First-principles data

We ran r²SCAN on the (11-20) face of COW<sub>2</sub> (P3m1, #156) (8.8-Å-thick slab) and found that its E<sub>vac</sub> − E<sub>F</sub> is 4.56 eV.
When the (001) face of body-centered cubic molybdenum (7.8-Å-thick slab) is calculated with LDA, the E<sub>vac</sub> − E<sub>F</sub> is 4.28 eV. Experiment gives the (001) surface of Mo (Im-3m) a work function of 4.5 eV (single crystal, (001) face, thermionic emission).
We ran GGA-PBE on the (001) surface of MnP-type CrP (Pnma) (5.9 Å film) (remark: doubtful) and found that its E<sub>vac</sub> − E<sub>F</sub> is 4.84 eV.
When the (010) face of GeNi<sub>2</sub>Si (Pmn2<sub>1</sub>, #31) (16.0-Å-thick slab) is calculated with GGA-PBE, the E<sub>vac</sub> − E<sub>F</sub> is 4.64 eV.
We ran GGA-PBEsol on the (10-10) face of Al<sub>2</sub>Cu (P-3m1, #164) (7.4-Å-thick slab) and found that its E<sub>vac</sub> − E<sub>F</sub> is 4.15 eV.
We ran LDA+SOC on the (010) face of PtRu<sub>2</sub> (Immm, #71) (7.6-Å-thick slab) and found that its E<sub>vac</sub> − E<sub>F</sub> is 5.34 eV.
We ran rSCAN on the (110) surface of TiVGe4 (F222) (6.5 Å film) and found that its E<sub>vac</sub> − E<sub>F</sub> is 4.51 eV.
We ran GGA-PBEsol on the (110) surface of full-Heusler NbFe2Al (Fm-3m) (6.3 Å film) (remark: doubtful) and found that its E<sub>vac</sub> − E<sub>F</sub> is 4.61 eV.
When the (010) face of Ag<sub>2</sub>O<sub>2</sub>Pd (Immm, #71) (4.6-Å-thick slab) is calculated with GGA-PBE, the E<sub>vac</sub> − E<sub>F</sub> is 5.02 eV.
We ran GGA-PBE on the (010) face of NiP (nickel monophosphide) (Pbca, #61) (6.9-Å-thick slab) and found that its E<sub>vac</sub> − E<sub>F</sub> is 5.25 eV.
We ran GGA-PBEsol on the (110) face of CrMo<sub>2</sub> (I4/mmm, #139) (6.5-Å-thick slab) (remark: doubtful) and found that its E<sub>vac</sub> − E<sub>F</sub> is 4.47 eV.
When the (111) face of face-centered cubic palladium (9.0-Å-thick slab) is calculated with GGA-PBE, the E<sub>vac</sub> − E<sub>F</sub> is 5.23 eV. As measured, it has a work function of 5.55 eV ((111) face).
We ran r²SCAN on the (10-11) face of Fe<sub>3</sub>Re (P6<sub>3</sub>/mmc, #194) (8.8-Å-thick slab) (remark: doubtful) and found that its E<sub>vac</sub> − E<sub>F</sub> is 4.59 eV.
When the (110) surface of TaNbC2 (P4/mmm) (8.9 Å film) is calculated with GGA-PBEsol, the E<sub>vac</sub> − E<sub>F</sub> is 3.69 eV.
When the (100) face of rutile vanadium(IV) oxide (9.1-Å-thick slab) is calculated with LDA, the E<sub>vac</sub> − E<sub>F</sub> is 5.85 eV. As measured, VO2 (P21/c) has a work function of 4.81 eV.
When the (001) face of Al<sub>9</sub>Pt<sub>2</sub> (P2<sub>1</sub>/c, #14) (13.2-Å-thick slab) is calculated with GGA-PBEsol, the E<sub>vac</sub> − E<sub>F</sub> is 4.42 eV.